Simulation summary

Formula & Space group & measured & Method & Result \\
\hline
AgBaSeF & P4/nmm, no. 129 & - & rev-vdW-DF2 & D_calc 6.44 g/cm3; energy relative to the most stable decomposition products -52 meV/atom \\
Ag3Sb & Fm-3m & - & G₀W₀@r²SCAN & hot-electron lifetime at 2 eV (G0W0) 10.7 fs; hot-electron inelastic mean free path at 2 eV calculated with G0W0 8.3 nm; hot-electron inelastic mean free path at 5 eV calculated with G0W0 2.7 nm; τ_h at 2 eV (G₀W₀) 9.6 fs; hole λ_inel (2 eV, G₀W₀) 8.5 nm \\
GaCoZr₄ & P4/mcc, no. 124 & - & r2SCAN & maximum local magnetic moment 0.54 Bohr magnetons; μ_0M_s 0.00 T; spin polarization ratio at the Fermi energy (absolute value) 0.00 %; min(E_non-FM) − E_FM -4 meV per magnetic atom \\
Bi₆Al₂Ca₅ & Pbam, no. 55 & - & r²SCAN+rVV10 & atomic volume 30.5 A^3/atom \\
Al₂Ru & I4/mmm, no. 139 & - & r2SCAN & heat of formation -0.75 eV/atom \\
KNa2BaFeTi3Si4O18 & P1 & - & r²SCAN+U, with HSE06's ε∞ & highest zone-centre phonon wavenumber with the longitudinal-optical (LO) correction 1074 1/cm \\
Al4TiO8 & C2/m & - & Slack's formula on r²SCAN's elastic constants & lattice thermal conductivity at 300 K from the Slack model 20.0 W/(m·K) \\
chalcopyrite SnMgAs₂ & I-42d, no. 122 & - & G₀W₀@r²SCAN, with spin-orbit coupling where it matters, at 300 K & G0W0 electron density-of-states effective mass 0.10 m_0 \\
Ti₃GeO₈ & Cmmm, no. 65 & - & r2SCAN & total magnetic moment per atom 0.00 μB per atom \\
Zr6PdZn & Pm-3 & - & PBEsol & D_calc 7.53 g/cm3; energy relative to the most stable decomposition products 29 meV/atom; density of states at the Fermi level 1.40 per eV per atom \\
GeSb₂O₅ & Pnma, no. 62 & - & r²SCAN+rVV10 & total magnetic moment per atom 0.00 μB per atom \\
Aurivillius-phase SBT & Cmc2₁, no. 36 & - & HSE06 & heat of formation -2.42 eV/atom \\
Cu2MoO4 & Fddd & - & r²SCAN+U & total magnetic moment per atom 0.00 μB per atom \\
RuGa2 & Fddd & band gap = 0.36 eV (polycrystal, 95% dense, Arrhenius fit of resistivity above 500 K) & HSE06 & theoretical band gap 0.59 eV \\
Cd2BeTe3 & Cc & - & r²SCAN+rVV10 & phonon thermal conductivity κ_ph in the direction where it is highest, from the Boltzmann equation with r2SCAN at 300 K 4.47 W/(m·K) \\
Ti₄ZnN₃(170) surface & Cmcm, no. 63 & - & r2SCAN & γ_surf 1.83 J m⁻² \\